First-principles data

A Si-for-P substitution in ordered AlP0.25As0.5Sb0.25 (P-42m) (1 out of 8) was studied in PBE+D3(BJ) (remark: doubtful: it includes the strain energy of another functional's geometry), where its substitution energy E_sub equals 2.1 eV.
Within PBE, a neutral Co-on-Si antisite (next to 4 Co) in Co2NiSi6 (P-3m1) (pure-element reservoirs, 36-atom supercell) is found to have a formation energy of 1.2 eV.
A Sn-for-Al substitution in AlMoSi (P3212) (1 out of 9) was studied in MS2, where its near-Fermi-level density of states (DOS, window half-width ≈ 0.4 eV) equals 0.450 states/eV per atom.
Within optB88-vdW, a neutral Nb vacancy (site 4 of 4) in BC3Nb6 (C2) (pure-element reservoirs, 30-atom supercell) (remark: doubtful: it includes the strain energy of another functional's geometry) is found to have a formation energy of 2.9 eV.
Within PBE, the (001) surface of Cu2Sb-type MnAlGe (P4/nmm) (17.5 Å film) is found to have a near-Fermi-level density of states (DOS, window half-width ≈ 0.2 eV) of 0.473 states/eV per atom, a spin polarization ratio near the Fermi energy of -15.28 % and a highest spin moment of any atom of 2.062 Bohr magnetons.
Within PBEsol, a neutral W vacancy (6-fold site) in As3W2 (C2/m) (30 atoms per supercell) is found to have a near-Fermi-level density of states (DOS, window half-width ≈ 0.4 eV) of 0.408 states/eV per atom.
Within SevenNet-0 (machine-learned potential), ordered In0.2Ga0.4Al0.4Sb (11-20) (R3m) (4.5 Å thick) is found to have an E_surf of 0.3 J/m^2.
Within PBEsol, a Si-for-As substitution (site 2 of 2) in AsBrCr (R3m) (with 6.25% silicon) is found to have a cell parameter a of 7.101 Å, a c lattice constant of 17.06 Å, a mean distance between the dopant and its 3 nearest neighbours of 2.402 Å and a per-atom volume change ΔV/V0 of 0.351 %.
Within PBE+D3, a neutral Sb vacancy in BiLi6Sb (R-3m) (32-atom supercell under -0.5% (0001) biaxial strain ({111} of the parent cubic lattice)) (remark: doubtful: the moment doesn't fit the electron count, so bands are partly filled on this k-mesh) is found to have a total spin moment ms of the cell of 0.777 Bohr magnetons and a highest spin moment of any atom of 0.079 Bohr magnetons.
A Bi-for-Te substitution in ordered Hg0.5Zn0.5Se0.5Te0.5 (R3m) (1 out of 7) was studied in HSE06 (remark: doubtful), where its total spin moment ms of the cell equals 2.992 Bohr magnetons.
A N-for-S substitution in ordered Hf0.5Zr0.5GeS4 (P422) (with 12.5% nitrogen) was studied in PBEsol, where its cell parameter a equals 6.216 Å, its c lattice constant equals 5.472 Å, its average nearest-neighbor distance at the doped site equals 1.859 Å and its per-atom volume change ΔV/V0 equals -6.182 %.
A S-for-P substitution (site 3 of 4) in ordered InP0.8As0.2 (Cm) (1 out of 12) was studied in PET-OMat-S (machine-learned potential), where its substitution energy E_sub equals -0.4 eV.
Within PBEsol, a neutral Ni vacancy (site 4 of 4) in FePtPd2Ni4 (Pmm2) (under -0.5% of biaxial strain in the (010) plane ({100} on the underlying tetragonal axes), 32-atom cell) is found to have a near-Fermi-level density of states (DOS, window half-width ≈ 0.4 eV) of 1.111 states/eV per atom, a spin polarization ratio near the Fermi energy of -41.81 %, a total spin moment ms of the cell of 24.2 Bohr magnetons and a highest spin moment of any atom of 2.962 Bohr magnetons.
Within PBEsol, the (001) surface of SnS2 (Fd-3m) (7.8 Å film) is found to have an EA of 5.0 eV. Experimentally, SnS2 (2H polytype, hexagonal layered, P-3m1) has an electron affinity of 4.16 eV (single crystal, (001) face, 300 K, IPES and XPS secondary electron cut-off).
Cd3SSeTe (010) (Imm2) (6.6 Å thick) was studied in PBEsol, where its EA equals 4.2 eV.
Within r2SCAN, CoNiPt2 (I4/mmm) is found to have a total magnetic moment per atom of 1.0 μB per atom.
Within PBEsol, the (010) surface of TaWGe2Si2 (Amm2) (9.3 Å film) is found to have a work function φ of 4.3 eV.
Within LDA, spinel Al2CdO4 is found to have a formation energy per atom of -2.8 eV per atom. Measurements on it find a formation enthalpy of -1917 kJ/mol (298 K, Kubaschewski's thermochemical tables).
A P-for-Se substitution in SSeZr (Imma) (1 out of 8) was studied in GFN1-xTB (tight binding), where its theoretical largest spacing between adjacent energy levels near the Fermi level equals 0.257 eV and its theoretical HOMO-LUMO gap equals 0.000 eV. In the lab, SSeZr (P-3m1) shows a band gap of 1.46 eV (single crystal, n-type, approximate).
Within PBE+D3, ordered GaTe0.5Se0.5 (P3m1) is found to have a V/N of 28 Å³/atom.
The (10-10) surface of 1T-RhTe2 (P-3m1) (6.8 Å film) was studied in PBEsol, where its work function φ equals 4.8 eV.
TaMo (Cmmm) was studied in r2SCAN, where its total density of states (TDOS) at EF equals 0.701 states/eV per atom.
Within PBEsol, a neutral Sc-on-Hg antisite (site 1 of 2) in Hg6ScZr (P-6m2) (pure-element reservoirs, 24-atom supercell) is found to have a formation energy of -0.3 eV.
The (100) surface of ZrO2 (P42/nmc) (3.6 Å film) was studied in MACE-MPA-0 (machine-learned potential), where its E_surf equals 0.8 J/m^2. When ZrO2 (tetragonal, P42/nmc) is measured, the mean surface energy is 0.9 J/m² (powder, nanostructure, surface enthalpy, nanocrystalline, area from XRD crystallite size, oxide melt solution calorimetry).